First-principles data

Within MACE-MPA-0 (machine-learned potential), indium on the gallium site (InGa) (site 1 of 3) in Ga3Al3AsSb5 [#6] (1 of 6 replaced) is found to have a ΔE_sub of 0.18 eV.
the (100) Ag5Ga4 surface [#139] (9.9 Å thick film) was studied in GGA-PBEsol (remark: doubtful), where its density of states within about 0.2 eV of the Fermi energy equals 0.289 states/eV per atom.
Within MACE-MPA-0 (machine-learned potential), manganese on the copper site (MnCu) in BaMgCu2 [#194] (1 of 16 replaced) is found to have a ΔE_sub of 1.15 eV.
In the lab, NbS3 (P-1) shows a band gap of 1.0 eV (photoconduction edge). NbS3-I [#2] was studied in AK13, where its theoretical largest gap near EF equals 0.604 eV and its theoretical occupied-unoccupied gap equals 0.604 eV.